Calculated properties

According to HSE06, kesterite AgCuZnSnSe4 has a calculated least direct gap of 0.97 eV and a calculated band gap with spin-orbit coupling of 0.89 eV. Measurements on AgCuZnSnSe4 (alloy, I-4) find a band gap of 1.12 eV (film).
At the HSE06 level, olivine-type Mg2SiS4 shows a calculated least direct gap of 4.03 eV.
At the HSE06 level, LaP5 (lanthanum pentaphosphide) (P21/m) shows a calculated least direct gap of 0.68 eV and a calculated band gap with spin-orbit coupling of 0.61 eV.
According to HSE06, Ag3Rh2IrS6 (C2/m) has a calculated least direct gap of 2.00 eV and a calculated band gap with spin-orbit coupling of 1.52 eV.
According to HSE06, BaGeTeO6 (P312) has a calculated least direct gap of 5.23 eV.
According to HSE06, PbBi2TeSe3 (P21/m) has a calculated least direct gap of 1.15 eV.
At the r²SCAN+rVV10 level, half-Heusler yttrium palladium bismuthide shows a calculated least direct gap of 0.26 eV and a calculated band gap with spin-orbit coupling of 0.05 eV. When it is measured, the band gap is 0.1 eV (4.6 K, scanning tunnelling spectroscopy).
At the HSE06+D3 level, As2Te2S (R-3m) shows a calculated least direct gap of 0.84 eV, a calculated band gap with spin-orbit coupling of 0.52 eV, a density of 6.14 g/cm³ and an energy above competing phases of 18 meV/atom.
At the r2SCAN level, Ba2NbN3 (C2/c) shows a calculated least direct gap of 2.33 eV.
According to HSE06, Cs4Ca3H10 (I4/mmm) has a calculated least direct gap of 4.10 eV and a calculated band gap with spin-orbit coupling of 4.10 eV.
According to HSE06, HfTaN3 (Pnma) has a calculated least direct gap of 0.53 eV and a calculated band gap with spin-orbit coupling of 0.55 eV.
At the HSE06 level, Ga4GeSb2Te (I-42m) shows a calculated least direct gap of 0.91 eV.
At the HSE06 level, Sr2SnS4 (Ama2) shows a calculated least direct gap of 3.62 eV and a calculated band gap with spin-orbit coupling of 3.58 eV.
At the HSE06 level, ordered W0.75Mo0.25Se2 (P-6m2) shows a calculated least direct gap of 1.64 eV.
According to HSE06, Ba3Y4O9 (R32) has a calculated least direct gap of 4.79 eV. When Ba3Y4O9 (R3) is measured, the band gap is 5.59 eV (powder, diffuse reflectance).
At the HSE06+D3 level, zinc-blende indium(III) antimonide shows a calculated least direct gap of 0.61 eV, a calculated band gap with spin-orbit coupling of 0.35 eV, a density of 5.88 g/cm³ and an energy above competing phases of -110 meV/atom. Measurements on InSb (F-43m) find a band gap of 0.23 eV (zinc blende, literature experimental data extrapolated to 0 K), a band gap of 0.17 eV (298 K, direct) and a density of 5.775 g/cm³ (298 K).
At the HSE06 level, spinel Lu2CdSe4 shows a calculated least direct gap of 1.52 eV and a calculated band gap with spin-orbit coupling of 1.35 eV.
At the HSE06 level, La6UO12 (R-3) shows a calculated least direct gap of 3.76 eV and a calculated band gap with spin-orbit coupling of 3.61 eV.
According to HSE06, CuMnGaS3 (Cm) has a calculated least direct gap of 2.10 eV.
According to r2SCAN, α-strontium cyanamide (Pnma) has a calculated least direct gap of 4.62 eV.
At the HSE06 level, rock-salt lanthanum nitride shows a calculated least direct gap of 0.79 eV.
At the HSE06 level, ScNbN2 (P63/mmc) shows a calculated least direct gap of 0.43 eV and a calculated band gap with spin-orbit coupling of 0.37 eV.
According to HSE06, Ba2Sb2O7 (Imma) has a calculated least direct gap of 3.21 eV and a calculated band gap with spin-orbit coupling of 2.86 eV.
At the HSE06 level, LiNbO2 (P63/mmc) shows a calculated least direct gap of 2.41 eV and a calculated band gap with spin-orbit coupling of 2.35 eV.
According to HSE06, Ag2HgGeSeS3 (P1) has a calculated least direct gap of 1.58 eV.
At the HSE06 level, Pb2Bi2Se5 (P-3m1) shows a calculated least direct gap of 0.92 eV.
According to HSE06, La3AgSnS7 (P63) has a calculated least direct gap of 3.08 eV and a calculated band gap with spin-orbit coupling of 2.94 eV.
According to HSE06, SrSbSe3 (P212121) has a calculated least direct gap of 1.02 eV.
According to HSE06, iridarsenite (iridium diarsenide) has a calculated least direct gap of 1.63 eV, a density of 10.90 g/cm³ and an energy above competing phases of -135 meV/atom. In the lab, it shows a density of 10.92 g/cm³ (iridarsenite).
At the HSE06 level, MgHgZn2S4 (I-4) shows a calculated least direct gap of 2.59 eV, a calculated band gap with spin-orbit coupling of 2.57 eV, a density of 4.57 g/cm³ and an energy above competing phases of 12 meV/atom.
At the HSE06 level, MgCdSi2Sb4 (I-4) shows a calculated least direct gap of 1.26 eV and a calculated band gap with spin-orbit coupling of 1.09 eV.
At the HSE06 level, LiNdTi2O6 (Pmc21) (remark: 4f levels left out) shows a calculated least direct gap of 4.81 eV.